DFT results

Ga(BH4)Cl2 in P21/m
functional: r2SCAN+D4
volume per atom: 16.5 Å³/atom

MgCoGe in P4/nmm
functional: PBE
volume per atom: 15.6 Å³/atom

Li<sub>2</sub>Mg<sub>5</sub>Ni<sub>3</sub>O<sub>10</sub> in P-1, compare: mixture
functional: RPBE against the same mixture
RPBE formation energy with respect to the mixture of competing phases: 26 meV/atom

AgCr2Se3Cl in Ima2
functional: r2SCAN fit to orders, Monte Carlo
T<sub>C</sub> from J<sub>ij</sub> fitted to energies of spin configurations: 256 K

Lu<sub>3</sub>OsC<sub>4</sub> in Immm
functional: r2SCAN
magnetization M: 0.00 μB/atom

LiCoWCl<sub>6</sub> in P321
functional: r2SCAN+U+rVV10
volume per atom: 20.9 Å³/atom

K<sub>2</sub>CrOsO<sub>6</sub> in Fm-3m
functional: r2SCAN
volume per atom: 11.4 Å³/atom

SeIBr in R3
functional: r2SCAN+D4
formation energy per atom: 0.03 eV per atom

RbFeCl4 in #9
functional: r2SCAN+U+rVV10
magnetization M: 0.00 μB/atom

FeGaSb<sub>2</sub> in I-42d
functional: r2SCAN
ρ<sub>calc</sub>: 5.47 g/cm3
energy above the convex hull of competing phases: 268 meV/atom
atomisation energy per atom: 3.00 eV per atom

Pb<sub>2</sub>Hf<sub>5</sub>O<sub>12</sub> in C2
functional: PBE
magnetization M: 0.00 μB/atom

Sr2TiRuO6 in I4/m
functional: r2SCAN+U
ρ<sub>calc</sub>: 5.81 g/cm3
energy above the convex hull of competing phases: -6 meV/atom
DOS at E<sub>F</sub>: 0.21 per eV per atom

Mo<sub>6</sub>Ni<sub>6</sub>C in Fd-3m
functional: r2SCAN
volume per atom: 12.2 Å³/atom

RbTiCl<sub>3</sub> in P6<sub>3</sub>/mmc
functional: r2SCAN+rVV10
magnetization M: 0.00 μB/atom

NaPrMn<sub>2</sub>O<sub>6</sub> in R32
functional: a study of an altermagnet's splitting in HSE06 (with r2SCAN's k-mesh correction)
remark: from a coarse k-mesh
average altermagnetic spin splitting (HSE06): 0.036 eV

Y<sub>3</sub>Au<sub>2</sub>Ga<sub>9</sub> in Immm
functional: r2SCAN
formation energy per atom: -0.59 eV per atom

BaAgCuS<sub>2</sub> in P4/nmm
functional: r2SCAN
magnetization M: 0.00 μB/atom

amblygonite (LiAl(PO<sub>4</sub>)F)
functional: HSE06
calculated min. direct gap: 8.21 eV

Cs2PdSb2 in Cmcm
functional: r2SCAN+rVV10
magnetization M: 0.00 μB/atom

CsNaCdO2 in Pnma
functional: DD-r2SCANH with spin-orbit coupling
calculated band gap E<sub>g</sub>: 4.03 eV

RbK3Cl4 in #229
functional: DD-RSH-CAM with spin-orbit coupling
calculated DD-RSH-CAM minimum direct gap minus fundamental gap: 0.00 eV

Eu<sub>2</sub>Be<sub>3</sub>SiP<sub>2</sub> in P3m1
functional: r2SCAN
G: 57 GPa
modulus of elasticity in tension: 136 GPa

Li<sub>2</sub>RuZn<sub>3</sub> in P-3m1
functional: r2SCAN
bulk modulus: 87 GPa

BaFeO<sub>3</sub> in C2/m
functional: r2SCAN
remark: the magnetic order is undecided
site magnetic moment (max.): 3.69 Bohr magnetons
magnetization: 0.00 T
measured: BaFeO3 (cubic perovskite, Pm-3m): saturation moment per atom 0.7 μB (powder, in a saturating field, magnetisation)

Li3YP2 in P-3m1
functional: r2SCAN
magnetization M: 0.00 μB/atom

WRe<sub>3</sub>Co<sub>2</sub>B<sub>3</sub> in Amm2
functional: r2SCAN
magnetization M: 0.00 μB/atom

NaOsO3 in Im-3
functional: r2SCAN
volume per atom: 11.0 Å³/atom

EuMgHF<sub>3</sub> in Cmc2<sub>1</sub>
functional: r2SCAN
ρ<sub>calc</sub>: 4.89 g/cm3
energy above the convex hull of competing phases: 58 meV/atom
atomisation energy per atom: 4.53 eV per atom

NbCo3B2 in P6/mmm
functional: r2SCAN
volume per atom: 9.7 Å³/atom

Ta<sub>2</sub>NiOsSe in P4/nmm
functional: r2SCAN+rVV10
volume per atom: 16.3 Å³/atom

Tl<sub>2</sub>CuVCl<sub>6</sub> in P-3m1
functional: r2SCAN+U+rVV10
ρ<sub>calc</sub>: 5.18 g/cm3
energy above the convex hull of competing phases: 3 meV/atom

Li<sub>2</sub>NiFeO<sub>4</sub> in P2/c
functional: r2SCAN+U
formation energy per atom: -1.69 eV per atom